Crystal & Space group & Case & lab value & Functional & Remark & Result \\
\hline
monoclinic ordered Sn0.25Si0.75O2 & C2/m & (100) plane strained biaxially by +1% & - & SevenNet-0 (machine-learned potential) & - & cell volume per atom 9.2 Å^3/atom \\
trigonal NbMoS3Se & P3m1 & 3 GPa & - & r²SCAN & - & D(E) averaged from about 0.4 eV below to about 0.4 eV above EF 0.346 states/eV per atom \\
NaInTe2 & I4/mcm & - & volume 31.53 Å³/atom (diffraction) & PBE & - & cell volume per atom 32.8 Å^3/atom \\
Mg3CdZn2O6 & Cm & -2% biaxial strain in the (001) plane & - & LAK & doubtful & directionally averaged hole effective mass (harmonic mean) 1.167 m_0 \\
ordered SnS1.25Te0.5Se0.25 & - & sheet & - & PBE & doubtful & WF 5.08 eV \\
orthorhombic TiSi2C3 & Cmc21 & - & - & PBEsol & - & ρ_calc 3.499 g/cm³; average nearest-neighbor distance 1.905 Å; a-axis lattice constant 9.647 Å; cell parameter along the b axis 5.585 Å; lattice constant c 4.935 Å; average nearest-neighbor distance at the 4-coordinate Ti site 2.057 Å \\
monoclinic ordered Ta0.5Nb0.5C & Cm & - & - & PET-MAD-S 1.6 (machine-learned potential) & without LO-TO splitting & highest Γ-point phonon frequency 620 1/cm \\
rhombohedral ordered CdSe0.2Te0.8 & R3m & (0001) plane strained biaxially by -0.8% & - & MACE-MPA-0 (machine-learned potential) & - & strain-induced change in total energy 0.918 meV atom⁻¹; mean in-plane stress σ∥ (positive = tensile) -0.524 GPa \\
hexagonal ZrNbN2 & P-6m2 & - & - & PBE & - & D(E) averaged from about 0.2 eV below to about 0.2 eV above EF 0.380 states/eV per atom; mean Fermi velocity ⟨vF⟩ 4.282 10⁵ m/s \\
CaH2O2 & - & sheet, +3% biaxial strain in its plane & - & revPBE+D3(BJ) & - & calculated lowest direct bandgap 3.707 eV \\
ZrSSe & - & sheet & - & PBE & without LO-TO splitting & highest Γ-point phonon frequency 312 1/cm \\
tetragonal Fe & I4/mmm & (110) plane strained biaxially by -1.2% & Fe (bct, I4/mmm): saturation moment per atom 2.2 μB (40 K, 0.8 nm film on MgO(001), Au capped, polarised neutron reflection) & r²SCAN & - & net magnetic moment μ 0.00 μB per atom \\
rhombohedral GaMgInO4 & R3m & 7.5 GPa & - & PBEsol & - & cell volume per atom 11.2 Å^3/atom \\
trigonal TiSn3S7Se & P3m1 & - & - & PBEsol & doubtful: the gap is so narrow that the bands may be inverted & directionally averaged hole effective mass (harmonic mean) 0.554 m_0 \\
LaMnO3 & R-3c & no spin & LaMnO3 (R-3c): a = 5.523, c = 13.365 Å (powder XRD); LaMnO3 (trigonal R-3c): density 6.785 g/cm³ (polycrystal, XRD Rietveld) & PBEsol & - & a-axis lattice constant 5.395 Å; lattice constant c 12.95 Å; ρ_calc 7.384 g/cm³; average nearest-neighbor distance 2.015 Å \\
tetragonal ordered Sn0.1Si0.9 & I-4m2 & +1% uniaxial deformation along [001] & - & GFN1-xTB (tight binding) & - & calculated electronic band gap 0.30 eV \\